Al₅Co₆Ta [Cmmm] / PET-OMat-S (machine-learned potential) / lowest ω_opt(Γ) (< 0 if imaginary) 132.9 1/cm
PbMoO₂ [P3m1] / r2SCAN+rVV10 / density of states within about 0.2 eV of the Fermi energy 0.445 states/eV per atom / Fermi-surface average of v_F 5.201 10⁵ m/s
COS [R3m] / DFT-LDA (remark: without LO-TO splitting) / maximum zone-center phonon frequency (no LO-TO splitting) 2042 1/cm [expt.: COS (R3m): highest zone-centre phonon = 2004 cm⁻¹ (film, 65 K, infrared transmission at normal incidence)]
ZrICl [P1̄] / HSE06+D3 / V/N 27.8 Å³/atom
Ni₂Co₂Fe [R3m], biaxial ε_∥ = +1.5%, (0001) plane / MACE-MPA-0 (machine-learned potential) / V/N 11.4 Å³/atom
Sc₂CaO₄ [Pnma], applied [100]–[010] shear of +1.8% / HSE06 hybrid DFT / theoretical minimum direct band gap 5.217 eV
GaInSc₂O₆ [R3̄], ordered R3̄ structure with 33% unlike-atom pairs / r2SCAN meta-GGA / V/N 12.4 Å³/atom
ScY₃O₆ [R3̄], +4.5% [0001] uniaxial strain / HSE06 hybrid DFT / theoretical minimum direct band gap 5.960 eV / strain energy E_s 12.11 meV/atom / σ_uniaxial (tensile > 0) 6.473 GPa
CrTi₃C₄ [Cmmm] / MACE-MPA-0 (machine-learned potential) / lowest ω_opt(Γ) (< 0 if imaginary) 134.4 1/cm
Hg₃BeS₄ [P4̄3m] / DFT (PBEsol) / incompressibility 68 GPa
Sr3Zn2Sn2 [Immm] / AM05 (remark: doubtful: it includes the strain energy of another functional's geometry) / enthalpy of formation -0.48 eV per atom
CoAgRb₂Cl₆ [P3̄m1] / DFT (PBEsol) / enthalpy of formation -1.17 eV per atom
CdI2-type NiO₂, +1.6% [11̄00] uniaxial strain / rVV10 (remark: doubtful: it relaxed to a cell whose proportions differ from the given one's by over 8%) / V/N 10.0 Å³/atom
Ni₅Ge [C2/m], biaxial ε_∥ = -1%, (100) plane / r2SCAN meta-GGA / V/N 10.8 Å³/atom
Hg₂CdMg₂Te₅ [C222] / r2SCAN meta-GGA / theoretical band gap 1.02 eV
C₆H₁₀O₆ [C2], under an applied pressure of 2 GPa / evGW0@r2SCAN / theoretical band gap 8.31 eV
GaAl₄Pt [P4/mmm] / PET-OMat-S (machine-learned potential) / polycrystalline shear modulus in the Voigt-Reuss-Hill approximation 43.26 GPa / E_Hill 111.5 GPa / single-crystal elastic constant C11 146.7 GPa / single-crystal elastic constant C12 53.20 GPa / single-crystal elastic constant C13 65.26 GPa / single-crystal elastic constant C33 129.7 GPa
RhMgCa₂O₆ [R3̄] / r2SCAN meta-GGA (remark: not the ground state) / V/N 11.4 Å³/atom
Zr₃HfGeO₁₀ [R3m] / DFT (PBEsol) / enthalpy of formation -3.05 eV per atom
CaBa₂B₆O₁₂ [R3̄] / DFT (PBEsol) / threshold energy for strong absorption (10 per micrometer) 6.533 eV / 589 nm reflectivity 7.872 % / real refractive index (589 nm) 1.780 / imaginary part of the refractive index at 589 nm 0.000 / real refractive index (193 nm) 2.317 / imaginary part of the refractive index at 193 nm 0.111
PdPtSi₂ [P4/mmm] / PET-OMat-S (machine-learned potential) / V/N 14.4 Å³/atom
WZr₄ [I4/m] / EAM (force field) / lowest ω_opt(Γ) (< 0 if imaginary) 86.14 1/cm
Ge₅Se₇ [C2/m] / r2SCAN-L (remark: doubtful: it includes the strain energy of another functional's geometry) / enthalpy of formation -0.16 eV per atom
Co₂NiTi [P4/mmm], under an applied pressure of 5 GPa / WC / magnetic moment per atom 0.34 μB per atom
VHf₂S₄Te₂ [Cm] / HSE03 / theoretical band gap 0.00 eV
Mg₅Ag [I4/mcm] / PET-MAD-S 1.6 (machine-learned potential) / single-crystal elastic constant C44 18.56 GPa / Poisson's ratio (Hill) 0.398
Ta2VSnSe8 [P3m1], -3% uniaxial strain along [11-20] / optB86b-vdW+SOC / magnetic moment per atom 0.09 μB per atom
Pb2HgZnS4 [R3m] / DFT (PBEsol) / hole conductivity effective mass (directional harmonic mean) 0.702 m_e
Sn₃Pb₂HgTe₅Se [Cm] / PET-MAD-S 1.6 (machine-learned potential) (remark: without LO-TO splitting) / maximum zone-center phonon frequency (no LO-TO splitting) 124 1/cm
PdNiPt₈La₂ [P6̄m2] / SCAN+rVV10 / density of states within about 0.4 eV of the Fermi energy 0.690 states/eV per atom
Co₂Si [P6₃/mmc] / PET-OMat-S (machine-learned potential) / V/N 10.7 Å³/atom [expt.: Co2Si (Pnma): volume = 10.89 Å³/atom (diffraction)]
Ag₅Mn [Cmmm] / MACE-MPA-0 (machine-learned potential) / enthalpy of formation 0.09 eV per atom